C6H16I4N2Pb (P21/c): theory against experiment

Volume. Calculations give 14.74 Å³/atom with r2SCAN+rVV10. In the lab it is 15.28 Å³/atom (173 K, diffraction).